MnCrGe2 [Fm-3m] was studied in DFT-LDA, where its net magnetic moment μ equals 0.62 μ_B/atom. Within DFT-LDA, the (1 1 1) facet of L12 FeNi₃ [Pm-3m] (4.1 Å film) is found to have a net magnetic moment μ of 1.16 μ_B/atom. Within GGA-PBEsol, the (11-20) facet of rhombohedral PtNi [R-3m] (6.7 Å film) is found to have a net magnetic moment μ of 0.53 μ_B/atom. The (100) surface of GdScO3 [Pnma] (11.5 Å film) was studied in GGA-PBE, where its net magnetic moment μ equals 1.40 μ_B/atom. The (0 1 0) facet of orthorhombic VWO₄ [Cmmm] (10.3 Å film) was studied in WC, where its net magnetic moment μ equals 0.37 μ_B/atom. A (0001) slab of ordered Hf₀.₂₅Ti₀.₇₅ (about 9 Å thick, with Al for the outermost Hf) was studied in GGA-PBEsol, where its net magnetic moment μ equals 0.21 μ_B/atom. Within revPBE, NaCrSe2 [R-3m] is found to have a net magnetic moment μ of 0.75 μ_B/atom. Experiment gives it a saturation moment per atom of 0.75 μB (single crystal, in a saturating field, 2 K, SQUID magnetometry). Within r²SCAN, monoclinic V₂TaTiO₈ [P2/m] is found to have a net magnetic moment μ of 0.25 μ_B/atom.